First-principles data

[r²SCAN] AlN, sheet: mean nearest-neighbor separation = 1.792 Å, vertical distance between the top and bottom atoms = 0.000 Å, a-axis length = 3.104 Å, average Al-site bond length (3 nearest neighbors) = 1.792 Å
[PBEsol] TaNb₂N₃ (#38), +3% uniaxial deformation along [010]: a-axis length = 2.851 Å, cell parameter along the b axis = 3.019 Å, c lattice constant = 15.08 Å, mass density = 10.46 g/cm3, mean nearest-neighbor separation = 2.207 Å, minimum first-shell coordination distance d_min of N = 2.192 Å
[r²SCAN] Ga₅BAs₆ (#156): elastic Debye temperature θD = 368.9 K
[PET-MAD-S 1.6 (machine-learned potential)] Cs₂TiWCl₆ (#164): lowest zone-center optical phonon frequency (negative if imaginary) = -269.5 cm-1
[MACE-MPA-0 (machine-learned potential)] CuSO₄ (#62): mean atomic volume = 12.2 Å³ per atom [lab value: volume 11.27 Å³/atom (100 K, diffraction)]
[PBEsol] Ca2SnTiO6 (P4/mmm): mass density = 4.666 g/cm3, mean nearest-neighbor separation = 2.093 Å, a-axis length = 3.942 Å, c lattice constant = 7.849 Å, average Ca-site bond length (12 nearest neighbors) = 2.784 Å
[PBEsol] NaLiAs₂Se₄ (#8): mean atomic volume = 22.4 Å³ per atom
[rev-vdW-DF2] Pt3Se4Te2 (P3m1), +1% biaxial strain in the (0001) plane: a-axis length = 3.931 Å, c lattice constant = 14.82 Å, mass density = 9.678 g/cm3, mean nearest-neighbor separation = 2.606 Å, minimum first-shell coordination distance d_min of Te = 2.660 Å, first-shell Te bond distance (max.) = 2.666 Å